Calculated properties

Calculations on CsSnGaF6 (space group P1) with r2SCAN yield an average high-frequency dielectric constant of 2.389 and a long-wavelength index of refraction (isotropic average) of 1.546. With r2SCAN+D3(BJ), we obtain for Sr2GaBiO6 (space group C2/m) (remark: doubtful) an average high-frequency dielectric constant of 5.102 and a long-wavelength index of refraction (isotropic average) of 2.259. With PBEsol, we obtain for InGa2Al2As5 (space group I-4m2) (remark: doubtful) an average high-frequency dielectric constant of 12.36, a mean phonon thermal conductivity κ_ph at a temperature of 300 K of 17.04 W/(m·K), a lattice thermal conductivity perpendicular to the c axis at 300 K of 20.36 W/(m·K), a mean κ_lat of the monoisotopic crystal at T = 300 K of 17.14 W/(m·K) and a long-wavelength index of refraction (isotropic average) of 3.515. With r2SCAN, we obtain for YAgSeS (space group P3m1) ((2,2) superlattice) an average high-frequency dielectric constant of 6.618, a long-wavelength index of refraction (isotropic average) of 2.572 and a birefringence Δn (n_e − n_o) of -0.020. Calculations on Ta3NbN4O4 (space group Cm) with r2SCAN yield an average high-frequency dielectric constant of 7.073 and a long-wavelength index of refraction (isotropic average) of 2.660. With EV93, we obtain for Ac4SeS3Cl4 (space group P-43m) an average high-frequency dielectric constant of 4.394, a long-wavelength index of refraction (isotropic average) of 2.096 and a birefringence Δn (n_e − n_o) of 0.000. With PBEsol, we obtain for FrCs2K3Br6 (space group C2/m) an average high-frequency dielectric constant of 2.687 and a long-wavelength index of refraction (isotropic average) of 1.639. Calculations on Rb2CsNbSe4 (space group I-42m) with PBEsol yield an average high-frequency dielectric constant of 3.416, a long-wavelength index of refraction (isotropic average) of 1.848 and a birefringence Δn (n_e − n_o) of -0.059. With PBEsol, we obtain for BeZnSi2P4 (space group I-4) (remark: doubtful) an average high-frequency dielectric constant of 10.35, a mean phonon thermal conductivity κ_ph at a temperature of 300 K of 39.75 W/(m·K), a lattice thermal conductivity perpendicular to the c axis at 300 K of 40.71 W/(m·K), a κ_L,c(300 K) of 37.82 W/(m·K), a mean κ_lat of the monoisotopic crystal at T = 300 K of 42.82 W/(m·K) and a long-wavelength index of refraction (isotropic average) of 3.216. With r2SCAN, we obtain for InGaAlSb3 (space group Cc) (remark: doubtful) an average high-frequency dielectric constant of 13.31 and a long-wavelength index of refraction (isotropic average) of 3.648. Calculations on K2NaAu3C6 (space group C2/m) with r2SCAN yield an average high-frequency dielectric constant of 4.137 and a long-wavelength index of refraction (isotropic average) of 2.034. With AK13, we obtain for MgSiAsP (space group I2_12_12_1) an average high-frequency dielectric constant of 6.946 and a long-wavelength index of refraction (isotropic average) of 2.635. Calculations on RbK2CuSe2 (space group I4/mmm) with PBEsol yield an average high-frequency dielectric constant of 3.516, an optical absorption threshold at 10 per micron of 3.041 eV, a reflectance (589 nm) of 14.40 %, a n(589 nm) of 2.223, an extinction coefficient at 589 nm of 0.024 and a n(193 nm) of 1.290. Calculations on beta-Ge3N4 (space group P63/m) with LDA yield an average high-frequency dielectric constant of 4.987, a long-wavelength index of refraction (isotropic average) of 2.233 and a birefringence Δn (n_e − n_o) of 0.028. Experiment gives Ge3N4 (Fd-3m) a refractive index of 2.4 (Brillouin scattering combined with laser ultrasonics). With PBEsol, we obtain for CaAg2SiSTe3 (space group Cm) (remark: doubtful) an average high-frequency dielectric constant of 9.000 and a long-wavelength index of refraction (isotropic average) of 3.000. Calculations on Ag2AlBTeSe3 (space group P1) with r2SCAN yield an average high-frequency dielectric constant of 7.540 and a long-wavelength index of refraction (isotropic average) of 2.746. Calculations on NaCuC2 (space group P4/mmm) (-1% uniaxial strain along [100]) with PBEsol (remark: doubtful) yield an average high-frequency dielectric constant of 4.921 and a long-wavelength index of refraction (isotropic average) of 2.218. Calculations on RbLiGeF6 (space group P312) (shear strain of +2.4% between the [0001] and [1-100] directions) with r2SCAN+D3(BJ) yield an average high-frequency dielectric constant of 1.866 and a long-wavelength index of refraction (isotropic average) of 1.366. Calculations on SrGeN2 (space group I-42d) with r2SCAN yield an average high-frequency dielectric constant of 5.274, a long-wavelength index of refraction (isotropic average) of 2.297 and a birefringence Δn (n_e − n_o) of -0.109. With PBEsol, we obtain for CaSc2Se4 (space group I422) (at the lattice parameters of CaAl2Se4) (remark: doubtful) an average high-frequency dielectric constant of 8.409 and a long-wavelength index of refraction (isotropic average) of 2.900. Calculations on YSc3O8 (space group Cm) (-1.6% biaxial strain in the (010) plane) with r2SCAN+D3(BJ)-ATM yield an average high-frequency dielectric constant of 4.341 and a long-wavelength index of refraction (isotropic average) of 2.083. With r2SCAN, we obtain for Rb2SICl3Br2 (space group Fmm2) an average high-frequency dielectric constant of 4.175 and a long-wavelength index of refraction (isotropic average) of 2.043. Calculations on CsKNaLiTe2 (space group Pmm2) with PBEsol yield an average high-frequency dielectric constant of 4.529 and a long-wavelength index of refraction (isotropic average) of 2.128. Calculations on NaTl3Br4 (space group Cmmm) with r2SCAN yield an average high-frequency dielectric constant of 4.128 and a long-wavelength index of refraction (isotropic average) of 2.032. Calculations on LiCdP (space group R-3m) with PBEsol (remark: doubtful) yield an average high-frequency dielectric constant of 10.47 and a long-wavelength index of refraction (isotropic average) of 3.235. Calculations on FrCsRb2Pt2H4 (space group Amm2) with PBEsol yield an average high-frequency dielectric constant of 5.215 and a long-wavelength index of refraction (isotropic average) of 2.284. With LDA, we obtain for Be3HgTe4 (space group P-43m) (remark: doubtful) an average high-frequency dielectric constant of 9.236 and a long-wavelength index of refraction (isotropic average) of 3.039. With PBEsol, we obtain for GeSn2C3 (space group P3m1) (remark: doubtful) an average high-frequency dielectric constant of 9.453 and a long-wavelength index of refraction (isotropic average) of 3.075. Calculations on RbTlHgS2 (space group P2/c) with PBEsol yield an average high-frequency dielectric constant of 5.297 and a long-wavelength index of refraction (isotropic average) of 2.301. Calculations on Rb2TeSOF4 (space group Cm) with PBEsol yield an average high-frequency dielectric constant of 2.670 and a long-wavelength index of refraction (isotropic average) of 1.634. Calculations on LiNbO3-type ZnSnO3 (uniaxial strain ∥ [0001]: +2.25%) with PBEsol (remark: doubtful) yield an average high-frequency dielectric constant of 4.997 and a long-wavelength index of refraction (isotropic average) of 2.235. With r2SCAN, we obtain for TlIn2H3F6 (space group C2/m) an average high-frequency dielectric constant of 2.657 and a long-wavelength index of refraction (isotropic average) of 1.630.